r²SCAN+rVV10 gives La2Sn2O7 pyrochlore an E_f of -2.9 eV per atom. Experiment gives it a formation enthalpy of -3091 kJ/mol (drop solution calorimetry with the oxides' enthalpies).
r²SCAN gives Li2BeO2 (space group Ibam) a crystallographic density D_x of 2.35 g/cm3, an energy relative to the most stable decomposition products of 16 meV atom⁻¹ and a cohesive energy of the solid of 4.90 eV per atom.
r²SCAN+U+rVV10 predicts that CuSeO4 (space group Pnma, orthorhombic) has a bulk modulus K of 70 GPa.
r²SCAN+rVV10 predicts that the (105) surface of Sr2Pb2TeSe3 (space group I4/mmm) has a γ_surf of 0.5 J/m².
PBEsol predicts that LiTa2N3 (space group P3112, trigonal) has a V/N of 10 Å3/atom.
r²SCAN predicts that BaMgO2 (space group P3121) has a V/N of 17 Å3/atom.
r²SCAN gives ScTiN2 (space group P4/nmm) a crystallographic density D_x of 4.85 g/cm3, an energy relative to the most stable decomposition products of 31 meV atom⁻¹, a cohesive energy of the solid of 6.61 eV per atom and a total DOS at the Fermi energy of 0.29 per eV per atom.
r²SCAN+U gives Mo7Si16PO48 (space group P1, triclinic) a computed band gap of 0.9 eV.
r²SCAN predicts that SmPt4B (space group P6/mmm, hexagonal) has a V/N of 16 Å3/atom.
r²SCAN gives Sr4GeSe2 (space group I-42d, tetragonal) a crystallographic density D_x of 4.42 g/cm3, an energy relative to the most stable decomposition products of 82 meV atom⁻¹ and a cohesive energy of the solid of 3.86 eV per atom.
r²SCAN predicts that SrSn3F12 (space group P-1) has a V/N of 18 Å3/atom.
HSE06 gives AgZn2RhO4 (space group P-3m1, trigonal) a computed band gap of 2.1 eV.